formula & space group & case & functional & remark & result & experiment \\
\hline
IrO2 & - & sheet & PBEsol & - & density of states within about 0.2 eV of the Fermi level 0.839 states/eV per atom; mean in-plane Young's modulus of the sheet 135.4 N/m & - \\
Cd₂MgSSe₂ & Imm2, no. 44 & - & PBE & - & density 4.431 g/cm³; mean distance to the nearest neighbour 2.555 Å; lattice constant a 4.266 Å; lattice constant b 12.82 Å; lattice constant c 6.016 Å; mean distance from the Mg site to its 4 nearest neighbours 2.543 Å & - \\
NaInCl₄ (sodium tetrachloroindate) & R3̄m, no. 166 & - & rev-vdW-DF2 & - & formation energy -1.36 eV/atom & - \\
Au₃RbSe₂ & P3̄m1, no. 164 & +3.6% equibiaxial strain in (0001), other strain components zero & PBEsol & without LO-TO splitting & highest zone-center phonon 242 cm-1 & - \\
Ba₂FeTaO₆ (barium iron tantalate) & P4/mmm, no. 123 & at 6 GPa & PBEsol & - & lattice constant a 3.947 Å; lattice constant c 8.078 Å; density 8.014 g/cm³; mean distance to the nearest neighbour 2.113 Å; shortest distance from Ta to its first shell of neighbours 1.957 Å; longest distance from Ta to its first shell of neighbours 1.974 Å & - \\
K2Tl3FeO4 & Ibam & - & r2SCAN & - & magnetic moment 0.00 μB/atom & - \\
Al₃Ga₄N₃As₄ & R3m, no. 160 & - & r2SCAN & - & calculated band gap 0.00 eV & - \\
marcasite iron disulfide & Pnnm, no. 58 & -1.5% (001) biaxial strain & HSE06 & - & calculated smallest direct gap 2.747 eV & - \\
CaMg₂AsBi & P3m1, no. 156 & - & PET-OMAD-S (machine-learned potential) & - & formation energy -0.73 eV/atom & - \\
beta-lithium phosphate & - & +1.6% uniaxial deformation along [001] & HSE06@PBE & - & calculated smallest direct gap 7.713 eV & unstrained Li3PO4 (Pnma): optical gap = 8.16 eV (single crystal, 293 K, optical absorption edge at K = 100 cm-1) \\
TiSiC₂ & P3m1, no. 156 & at 6 GPa & PBE & - & lowest optical phonon at the zone centre (negative if imaginary) 86.81 cm⁻¹; mean electronic relative permittivity 12.59; long-wavelength refractive index (mean over directions) 3.549 & - \\
ordered W₀.₂₅Mo₀.₇₅S₁.₅Te₀.₅ & Imm2, no. 44 & -1.5% (010) biaxial strain & rev-vdW-DF2 & - & volume 19.6 Å³/atom & - \\